First-principles data

| Compound | Space group | System | Functional | Atomic volume [Å3/atom] | observed |
|---|---|---|---|---|---|
| MgHg₂Te₃ | I-4m2 | - | PET-OMAD-S (machine-learned potential) | 34.2 | - |
| LaRhGe₃ | I4mm | - | PBE | 20.2 | - |
| cubic boron monoarsenide | F-43m | under uniaxial strain of -0.75% in the [110] direction | PET-MAD-S 1.6 (machine-learned potential) | 13.6 | unstrained BAs (F-43m): volume 13.63 Å³/atom (diffraction) |
| Sc2ZnCd | Fm-3m | - | LDA | 18.8 | - |